Computed values

According to HSEsol, a sheet of BiVP2Br2 (space group Pm) (1 layer) has a calculated electronic band gap of 0.00 eV. According to PET-MAD-S 1.6 (machine-learned potential), cubic vanadium boride (VB) (space group Fm-3m, #225) has an atomic volume of 9.8 Å³ per atom. In experiments on VB (Cmcm), the volume is 9.16 Å³/atom (295 K, diffraction). At the DFT-LDA level, a sheet of 3R-MoTe2 (space group R3m, #160) (4L) (remark: doubtful) shows an electron affinity of 4.23 eV. Measurements on MoTe2 (P63/mmc) find an electron affinity of 4.14 eV (film, 5.6 nm, UPS valence edge combined with the Tauc gap). According to PW91, orthorhombic tantalum tungsten silicide (TaWSi4) (space group Cmmm, #65) (remark: doubtful: it includes the strain energy of another functional's geometry) has a ΔEf of -0.32 eV per atom. At the DFT (PBEsol) level, the (010) surface plane of monoclinic Al2 As3 Ga4 Sb3 (space group Cm, #8) (12.5-Å-thick slab) shows an electron affinity of 4.18 eV. According to DFT (PBEsol), the (111) surface of cubic BaCl2 (space group Fm-3m) (8.5 Å film) has an electron affinity of 1.63 eV. At the PBE+D3 level, Ge2Si3C3Sn2 (space group P3m1) (remark: doubtful: it includes the strain energy of another functional's geometry) shows a ΔEf of 0.45 eV per atom. At the DFT (PBE) level, a (10-10) film of niobium nitride (NbN) (~8 Å thick) shows a cell length a of 2.982 angstrom, a cell length b of 5.567 angstrom, a mean nearest-neighbour distance of 2.156 angstrom and a thickness excluding van der Waals radii of 6.455 angstrom. At the HSEsol level, wurtzite ZnTe shows a calculated electronic band gap of 1.93 eV. In experiments on ZnTe (P63mc), the band gap is 2.3 eV (nanostructure, micro-photoluminescence of single nanowires at room temperature). At the PBE+rVV10L level, orthorhombic vanadium tungsten silicide (VWSi4) (space group Cmmm, #65) shows a D(E) averaged from about 0.2 eV below to about 0.2 eV above EF of 0.326 states/eV per atom. According to DFT (PBEsol), the (11-20) surface plane of rhombohedral CoAuTl2Al2 intermetallic (space group R-3m, #166) (4.2-Å-thick slab) (remark: doubtful) has a D(E) averaged from about 0.2 eV below to about 0.2 eV above EF of 0.792 states/eV per atom. At the MS2 level, neutral arsenic on the aluminum site (next to 4 As) in tetragonal Al3 As2 P1 (space group I-4m2, #119) (relative to the pure elements, supercell of 30 atoms) (remark: doubtful: it includes the strain energy of another functional's geometry) shows a formation energy E_f of 2.77 eV. According to DFT (PBEsol), monoclinic hafnium zirconium aluminum nitride (Hf2Zr3AlN6) (space group C2, #5) has an atomic volume of 11.2 Å³ per atom. At the vdW-DF-cx level, the (010) surface plane of Rh2O3(II)-type In2O3 (11.2-Å-thick slab) shows a calculated Eg^dir of 0.249 eV. Experiment gives bulk In2O3 (Ia-3) an optical gap of 3.7 eV (roughly, the onset of strong absorption, above a weak onset, at an unstated temperature). According to DFT-LDA, the (001) surface of karrooite (MgTi2O5) (space group Cmcm) (5.1 Å film) has an ionization potential (IP) of 6.31 eV. At the DFT (PBE) level, neutral gallium on the indium site in rhombohedral As1 Ga1 In1 Sb1 (space group R3m, #160) (28-site supercell) shows an average outward breathing displacement of the defect's nearest neighbours of -0.125 angstrom and a max. displacement of host atoms of 0.127 angstrom.